* tetragonal Ir2LaGe2 (P4/nmm, tetragonal): DFT-PBEsol density of states within about 0.4 eV of the Fermi level 0.540 states/eV per atom
* tetragonal PtTi2 (I4/mmm, tetragonal), silver substituting for platinum, 1 out of 9: DFT-r2SCAN substitution energy 2.26 eV
* monoclinic W2As3 (C2/m, monoclinic), lithium substituting for tungsten (6-fold site), 1 out of 12: MACE-MPA-0 (machine-learned potential) substitution energy 0.47 eV
* tetragonal CeOBiS2 (P4/nmm, tetragonal), (100)-oriented surface, 4.0 Å thick: DFT-PBEsol surface energy 0.45 J/m2
* orthorhombic Al3GaInAs3Sb2 (C222, orthorhombic): DFT-HSE06 formation energy -0.39 eV/atom
* monoclinic Ag2GeS3 (P2_1/c, monoclinic): DFT-r2SCAN computed smallest direct gap 1.440 eV; vs measured: Ag2GeS3 (Cmc21): smallest direct gap 2.13 eV (powder, UV-vis diffuse reflectance)
* orthorhombic Pd7Fe2 (Fmmm, orthorhombic), (001)-oriented surface, 11.6 Å thick: optPBE-vdW (remark: doubtful: it includes the strain energy of another functional's geometry) surface energy 1.78 J/m2
* trigonal WTiP2 (P-3m1, trigonal): HSEsol computed band gap 0.00 eV
* hexagonal AlFe3Y2 (P6_3/mmc, hexagonal), (10-10)-oriented surface, 8.9 Å thick: DFT-HSE06 work function 2.72 eV
* tetragonal Pt9CrTi2 (P4/mmm, tetragonal): DFT-r2SCAN density of states within about 0.4 eV of the Fermi level 0.638 states/eV per atom, spin polarisation near the Fermi level 36.25 %, largest spin moment on one atom 3.488 μB
* tetragonal MnNb2Si2 (P4/mbm, tetragonal), (100)-oriented surface, 9.5 Å thick: HISS (remark: not the ground state; doubtful) net magnetic moment 0.50 μB/atom
* Hf2Zr2TiN5 (I4mm): PET-OMat-S (machine-learned potential) bulk modulus 246 GPa
* ZrNb2C2 (Immm), (100) surface, 9.7 Å film: HSEsol work function 3.45 eV
* TaGaOBr3Cl (P1): SevenNet-l3i5 (machine-learned potential) (remark: doubtful: it includes the strain energy of another functional's geometry) formation energy -1.34 eV/atom
* Ca2ZnO3 (Cmc21): DFT-HSE06 formation energy -2.43 eV/atom
* chalcopyrite copper gallium telluride, tin substituting for tellurium, 1 out of 16: PET-OMAD-S+D3(BJ) (machine-learned potential) substitution energy 1.33 eV